Simulation summary

Formula & Symmetry & Functional & Atomic volume [Å^3/atom] & observed \\
\hline
intermetallic RhIrCu$_6$ & P4/mmm & PET-OMat-S (machine-learned potential) & 13 & - \\
silver oxide & P4$_2$/mnm & GGA-PBEsol & 15 & Ag2O (Pn-3m): volume 17.50 Å³/atom (diffraction) \\
TiAs & P-6m2 & HSE & 17 & - \\
pyrite-type SnO2 & Pa-3 & MS1 & 11 & SnO2 (P42/mnm): volume 11.97 Å³/atom (diffraction) \\